First-principles data

With r2SCAN, we obtain for Cd1 Hg2 (I4/mmm) (wavelength: 633, thickness: 10) a CIELAB chroma of 4, a total solar absorptance of a smooth, flat surface of 20 %, a daylight transmittance at a film thickness of 10 nm of 27 %, a photon-energy span of the hyperbolic band of 0.00 eV and a reflectance contrast between polarisations at 633 nm of 22 points.
With r2SCAN+rVV10, we obtain for CsIO3 (Pmn21) an atomic volume of 19.7 Å³/atom. When CsIO3 (R3m) is measured, the volume is 20.37 Å³/atom (296 K, diffraction).
With r2SCAN+rVV10, we obtain for Mo1 Re1 Te2 (Pm) a charge-current spin polarization P_j (majority spin positive) of 0.0 %, a square root of the Fermi-surface average of v_F² of 4.00 10⁵ m/s, a lowest plasma frequency ω_p along any direction of 0.26 eV, a ρλ product of 65.5 10⁻¹⁶ Ω m², a ρ_0λ along the optimal transport axis of 23.3 10⁻¹⁶ Ω m² and a resistivity × electron MFP, worst axis of 828.9 10⁻¹⁶ Ω m².
Calculations on Au1 Zn2 (Cmcm) with r2SCAN yield an atomic volume of 15.1 Å³/atom.
With HSE06, we obtain for Cu2 Ga2 S1 Se3 (C2) a computed energy gap of 1.60 eV. Experimentally, CuGaS0.5Se1.5 (alloy, I-42d) has an optical gap of 1.67 eV (absorption).
With r2SCAN, we obtain for Sb3 Y2 Yb2 (I2₁3) a ΔE_f of -1.23 eV atom⁻¹.
Calculations on RbBiSe2 (R-3m) with r2SCAN yield a high-frequency dielectric constant of 8.05.
Calculations on Er5 O24 Sc11 (P1̄) with PBEsol yield a ρ of 5.71 g/cm³.
With r2SCAN, of the electrons alone, at long wavelengths, we obtain for Ca13 Mg8 O42 Te7 (Cm) a n of 1.853 and an optical anisotropy Δn of 0.021.
Calculations on F1 K2 P1 Zn1 (P6₃/mmc) with r2SCAN+rVV10 yield a computed E_P at the smallest direct gap of 2.79 eV.
Calculations on kalsilite (KAlSiO₄) (P6₃) with r2SCAN yield an atomic volume of 14.4 Å³/atom. In the lab, KAlSiO4 (P63) shows a volume of 14.32 Å³/atom (diffraction).
With LAK, we obtain for In1 Si1 Te3 (R3̄) a computed LAK band gap of 1.22 eV.
With r2SCAN, we obtain for Lu1 O2 Tl1 (R3̄m) a magnetization M of 0.00 μB per atom.
Calculations on Ag1 Lu1 S2 (P3m1) with HSE06 yield a computed energy gap of 3.15 eV.
Calculations on dirubidium pentafluoroaluminate (P4/mmm) with r2SCAN yield a ρ of 3.37 g/cm³, an energy above the convex hull of competing phases of -7 meV atom⁻¹ and an atomisation energy per atom of 4.70 eV atom⁻¹.
Calculations on W(PO4)N (Cmc21) with at 0 K, PBEsol yield a largest clamped electro-optic coefficient of 41.96 pm/V, a maximum clamped electro-optic figure of merit n³r of 835.8 pm/V and a max. n³r^S/ε (ε parallel to the field) of 42.65 pm/V.
With r2SCAN+rVV10, we obtain for Mg2Pd (I4/mmm) a ΔE_f of -0.49 eV atom⁻¹.
With r2SCAN, we obtain for zirconium chloronitride (P4/nmm) a ρ of 4.38 g/cm³, an energy above the convex hull of competing phases of 201 meV atom⁻¹ and an atomisation energy per atom of 5.85 eV atom⁻¹.
With r2SCAN, we obtain for α-trilithium nitride a computed minimum vertical gap between the valence and conduction bands of 1.69 eV.
Calculations on Sc2H3 (Pn-3m) with PBEsol yield a ΔE_f of -0.66 eV atom⁻¹.
With r2SCAN+rVV10, we obtain for Ge1 Hg1 Te4 Zn1 (I4̄) an atomic volume of 31.2 Å³/atom.
With r2SCAN, we obtain for Ge1 Mo1 O7 Th1 (R3m) a ΔE_f of -2.55 eV atom⁻¹.
With r2SCAN+rVV10, calibrated, we obtain for cesium stannate (Cmcm) an isomer shift δ(¹¹⁹Sn) of 0.48 mm/s.
With r2SCAN, we obtain for Os1 Sb1 Ta1 (P4/nmm) a magnetization M of 0.00 μB per atom.
With r2SCAN+rVV10, we obtain for As2 Au1 Nd1 (I4̄m2) a ΔE_f of -0.80 eV atom⁻¹.
Calculations on Cd2 In2 Sr1 (I4/mmm) with PBEsol yield a magnetization M of 0.00 μB per atom.
With r2SCAN, we obtain for Al1 Si1 Y1 (Cmcm) a lowest plasma frequency ω_p along any direction of 3.15 eV, a maximum plasma frequency over all directions of 5.06 eV, a square root of the Fermi-surface average of v_F² of 7.04 10⁵ m/s, a ρλ product of 19.6 10⁻¹⁶ Ω m², a ρ_0λ along the optimal transport axis of 13.4 10⁻¹⁶ Ω m² and a resistivity × electron MFP, worst axis of 34.0 10⁻¹⁶ Ω m².
Calculations on Ag1 Li2 Sn2 (I4₁/amd) with r2SCAN, from the optical spectrum yield a plasma frequency ω_p of the free electrons of 5.58 eV.
Calculations on O1 Ti3 (R3̄c) with r2SCAN yield a magnetization M of 0.00 μB per atom.
With HSE06, we obtain for Ag1 K1 Mg1 Te2 (P3m1) a computed minimum vertical gap between the valence and conduction bands of 1.74 eV.
With LDA, we obtain for ThUB24 (P4/mmm) a reflectance at a wavelength of 58.4 nm from time-dependent density functional theory of 34.1 %, a reflectance at a wavelength of 30.4 nm from time-dependent density functional theory of 1.75 %, a TD-DFT optical penetration depth δ_p at λ = 58.4 nm of 7.3 nm and a TD-DFT optical penetration depth δ_p at λ = 30.4 nm of 36.0 nm.
Calculations on silver diphosphide (P2₁/c) with the Wannier-Mott model (on r2SCAN's masses and permittivity) yield a Wannier exciton Bohr radius a_X of 19.7 Å and an excitonic binding energy E_B from the Mott–Wannier model of 0.031 eV.